Simulation summary

Crystal  Space group  System  Theory  Remark  Result  experiment
FeOCl (iron(III) oxychloride)  P2/c  selenium atom occupying a chlorine lattice site, 1/12 substitution  r2SCAN+rVV10  -  net spin moment of the cell 1 μB; largest spin moment on one atom 3.748 μB  -
MnP-type nickel monogermanide (100)  -  5.3 Å thin film  WC  -  theoretical band gap 0.00 eV  -
AlSb (aluminium antimonide)  R-3m  two-dimensional (2D) nanosheet, 1-layer  r2SCAN+D3(BJ)  -  theoretical band gap 0.00 eV  bulk AlSb (F-43m): band gap 1.63 eV (300 K, bulk)
C3 Mo2 W1  P-6m2  neutral interstitial nitrogen, 24 atoms per supercell, pure elements as reference  r²SCAN  -  defect formation energy 3.84 eV  -
Bi1 K1 Tl2 (110)  Fm-3m  8.6 Å thin film  PBE+D3  -  density of states within about 0.2 eV of the Fermi level 0.371 states/eV per atom  -
L10 PdPt  P4/mmm  (110) surface, 9.7 Å film  r²SCAN  -  theoretical band gap 0.00 eV  -
Hf2 N3 Nb1 (001)  Cmcm  8.9 Å thin film  r2SCAN+rVV10  doubtful: it includes the strain energy of another functional's geometry  surface energy 1.72 J/m²  -
Ge1 Sb2 Se4 (11-20)  R-3m  9.6 Å thin film  r²SCAN  doubtful: the cell's symmetry or starting geometry may have kept it from a lower structure  work function 4.97 eV  -
fluorite-type CoSi2  Fm-3m  (111) surface, 12.3 Å film  GGA-PBEsol  -  mean distance to the nearest neighbour 2.288 Å; distance between the film's outermost nuclei 10.50 Å; shortest distance between two atoms 2.272 Å  -
CdI2-type MgI2  P-3m1  sheet, 2 layers  rVV10  -  electron affinity 3.03 eV  -
Cd2 O6 Sn3 Zn1  Cm  -  GGA-PBE  -  volume 18.8 Å³ per atom  -
Bi2 Mg1 Ni2 Ti1 (11-20)  R3m  8.6 Å thin film  GGA-PBE  -  ionization potential 3.82 eV  -
Cs2GeCl6 (caesium hexachlorogermanate)  Fm-3m  (111) surface plane, 22.8 Å thin film  HSE06@PBE  -  theoretical band gap 3.44 eV  -
C (carbon)  Fd-3m  substitutional phosphorus atom, 1/54 substitution  GGA-PBE  -  lattice constant a 3.607 Å; mean distance from the doped site to its 4 nearest neighbours 1.706 Å; change in volume per atom 2.808 %  -
hcp copper (0001)  -  10.3 Å thin film  WC  -  density of states within about 0.2 eV of the Fermi level 0.353 states/eV per atom  -
Ge3HfSi2N8  C2  -  LDA  doubtful: the cell and its end members may not have kept one structure  energy of mixing from Ge3Si3N8 and Ge3Hf3N8 in the C2 structure 39.59 meV/atom  -
epsilon-FeSi-type nickel monosilicide (001)  -  6.8 Å thin film  r²SCAN  -  surface energy 0.95 J/m²  -
Mo1 S2 Se2 W1  P3m1  -  r2SCAN+rVV10  -  theoretical widest gap near the Fermi level 0.728 eV; theoretical gap between filled and empty levels 0.728 eV  Mo1 S2 Se2 W1 (alloy, P63/mmc): optical gap 1.74 eV (nanostructure, UV-Vis absorbance)
Co3 Fe3 Ni1 Pd2 (10-10)  P31m  11.5 Å thin film  GGA-PBEsol  doubtful  net moment 1.61 μB per atom  -
Cl1 F1 Li2 (110)  P4/mmm  7.1 Å thin film  GGA-PBEsol  -  surface energy -0.05 J/m²  -
Cd1 S4 Se1 Zn4  R3m  -  PET-MAD-S 1.6 (machine-learned potential)  -  bulk modulus 68 GPa  -
stishovite (silicon(IV) oxide)  P4_2/mnm  (100) surface plane, 4.2 Å thin film  HSE06@PBE  -  theoretical band gap 6.51 eV  bulk SiO2 (P42/mnm): optical gap 8.75 eV (single crystal, 290 K, optical absorption threshold)
spinel zinc aluminum sulfide  -  -  GGA-PBEsol  -  theoretical band gap 2.38 eV  band gap 3.5 eV (single crystal, 300 K, optical absorption edge)
Nb1 Sc1 Si2 (100)  Pmn2_1  3.7 Å thin film  LDA  doubtful: it includes the strain energy of another functional's geometry  surface energy 2.18 J/m²  -